Simulation summary

monoclinic TiMoS2SeTe in Pm
functional: rVV10
atomic volume: 21.7 Å³/atom

triclinic Cs3SnBi3 in P1
functional: PET-MAD-S 1.6 (machine-learned potential)
atomic volume: 48.6 Å³/atom

OsTlOCl4 in C2/m
functional: r2SCAN+rVV10
atomic volume: 21.5 Å³/atom

cubic Sc2Ni6B in Fm-3m
functional: PET-OMat-S (machine-learned potential)
atomic volume: 12.0 Å³/atom

tetragonal Nb2RuSi2 in P4/mbm
functional: DFT (r2SCAN)
atomic volume: 15.1 Å³/atom

zinc-blende barium sulfide
functional: DFT (r2SCAN)
atomic volume: 43.5 Å³/atom
experimental value: BaS (Fm-3m): volume 32.58 Å³/atom (diffraction)

TaSn2 in P6422
functional: r2SCAN+SOC
atomic volume: 20.6 Å³/atom
experimental value: TaSn2 (Fddd): volume 22.04 Å³/atom (diffraction)

Cs2RuF2I3Br in Fmm2
functional: hybrid DFT (HSE06)
atomic volume: 39.7 Å³/atom

triclinic Ag4Al5 in P-1
functional: PET-MAD-S 1.6 (machine-learned potential)
atomic volume: 16.4 Å³/atom

KCNSe in P21/c
functional: PET-MAD-S 1.6 (machine-learned potential)
atomic volume: 24.7 Å³/atom

orthorhombic Mg5La6Ag in Cmmm
functional: DFT (r2SCAN)
atomic volume: 30.8 Å³/atom

In3Ga2AsNSb3 in P1
functional: N12
atomic volume: 26.1 Å³/atom

Pb2Sn2SeSTe2 in Pmm2
functional: PET-OMAD-S (machine-learned potential)
atomic volume: 29.4 Å³/atom

Zr2PtGe in P21/m
functional: PET-OMat-S (machine-learned potential)
atomic volume: 19.6 Å³/atom

tetragonal Sr3BiS4 in I4/mmm
functional: DFT (r2SCAN)
atomic volume: 27.3 Å³/atom

cubic Sr8N4O in F-43m
functional: DFT-PBEsol
atomic volume: 24.4 Å³/atom